First-principles data

Calculations on zinc blende ZnS (F-43m) ([110], [001] shear strain component = +4.5%) with MACE-MPA-0 (machine-learned potential) (remark: without LO-TO splitting) yield a highest zone-center phonon frequency of 258 cm⁻¹. In experiments on unstrained ZnS (F-43m), the highest zone-centre phonon is 276.9 cm⁻¹ (inelastic neutron scattering at room temperature).
With SevenNet-l3i5 (machine-learned potential), we obtain for LiAg2 (P2/m) (+1.5% uniaxial strain along [010]) (remark: without LO-TO splitting) a highest zone-center phonon frequency of 353 cm⁻¹.
With DFT-PBEsol, we obtain for thortveitite-type indium digermanate (C2/m) (-0.5% axial strain in the [001] direction) (remark: without LO-TO splitting) a highest zone-center phonon frequency of 981 cm⁻¹.
With PBEsol+D3, we obtain for a two-dimensional (2D) nanosheet of cadmium diiodide (+3% in-plane biaxial strain) (remark: without LO-TO splitting) a highest zone-center phonon frequency of 151 cm⁻¹.
With SevenNet-0+D3(BJ) (machine-learned potential), we obtain for TiZrS4 (P-3m1) (remark: without LO-TO splitting) a highest zone-center phonon frequency of 337 cm⁻¹.
Calculations on AlGa6Sb7 (Imm2) with MACE-MPA-0 (machine-learned potential) (remark: without LO-TO splitting) yield a highest zone-center phonon frequency of 284 cm⁻¹.
Calculations on copper indium ditelluride (P3m1) with DFT-PBE (remark: without LO-TO splitting) yield a highest zone-center phonon frequency of 182 cm⁻¹.
With vdW-DF-cx, we obtain for hexagonal indium mononitride (+1.5% axial strain in the [1-100] direction) (remark: without LO-TO splitting) a highest zone-center phonon frequency of 552 cm⁻¹. Experimentally, InN (F-43m) has a highest zone-centre phonon of 457 cm⁻¹ (film, Raman scattering).
With DFT-PBE, we obtain for TaSc (P4/mmm) (remark: without LO-TO splitting) a highest zone-center phonon frequency of 136 cm⁻¹.
With SevenNet-l3i5 (machine-learned potential), we obtain for Sr3ScNbO7 (I4mm) (remark: without LO-TO splitting) a highest zone-center phonon frequency of 726 cm⁻¹.
With DFT (LDA), we obtain for AlGaNP (P3m1) (-2.4% axial strain in the [11-20] direction) (remark: without LO-TO splitting) a highest zone-center phonon frequency of 672 cm⁻¹.
Calculations on Al3CuPt (P-3m1) with SevenNet-l3i5 (machine-learned potential) (remark: without LO-TO splitting) yield a highest zone-center phonon frequency of 355 cm⁻¹.
With DFT-PBEsol, we obtain for In4Sb3P (P-43m) (remark: without LO-TO splitting) a highest zone-center phonon frequency of 274 cm⁻¹.
With SevenNet-l3i5 (machine-learned potential), we obtain for NiZrHfSi2 (I-4m2) (remark: without LO-TO splitting) a highest zone-center phonon frequency of 494 cm⁻¹.
Calculations on Al4GaSb5 (Cm) with PET-OMat-S (machine-learned potential) (remark: without LO-TO splitting) yield a highest zone-center phonon frequency of 313 cm⁻¹.
Calculations on MoW (Cmme) (6 GPa) with DFT-PBEsol (remark: without LO-TO splitting) yield a highest zone-center phonon frequency of 268 cm⁻¹.
Calculations on Al6PAs4Sb (R3) with PET-OMAD-S (machine-learned potential) (remark: without LO-TO splitting) yield a highest zone-center phonon frequency of 404 cm⁻¹.
With DFT-r2SCAN, we obtain for w-BN (P63mc) (+1% uniaxial strain along [0001]) (remark: without LO-TO splitting) a highest zone-center phonon frequency of 1138 cm⁻¹. As measured, unstrained BN (hexagonal, AA' stacking, P63/mmc) has a highest zone-centre phonon of 1367 cm⁻¹ (infrared spectroscopy).
With DFT-PBE, we obtain for Sn3S2Se (P-3m1) (remark: without LO-TO splitting) a highest zone-center phonon frequency of 217 cm⁻¹.
With PET-OMat-S (machine-learned potential), we obtain for CuRu3 (P-6m2) (remark: without LO-TO splitting) a highest zone-center phonon frequency of 284 cm⁻¹.
Calculations on Ru2Nb (Fd-3m) with DFT-PBEsol (remark: without LO-TO splitting) yield a highest zone-center phonon frequency of 311 cm⁻¹.
With r2SCAN+D3(BJ), we obtain for Mo2W2S5Se3 (P3m1) (biaxially strained by +3.6% in the (0001) plane) (remark: without LO-TO splitting) a highest zone-center phonon frequency of 431 cm⁻¹.
Calculations on alpha-quartz silicon(IV) oxide (+3% axial strain in the [1-100] direction) with WC (remark: without LO-TO splitting) yield a highest zone-center phonon frequency of 1098 cm⁻¹. As measured, unstrained SiO2 (P3221) has a highest zone-centre phonon of 1157 cm⁻¹ (1.5 K, infrared reflectivity fit).
With DFT-PBEsol, we obtain for HgCuNaTe2 (P-4m2) (remark: without LO-TO splitting) a highest zone-center phonon frequency of 234 cm⁻¹.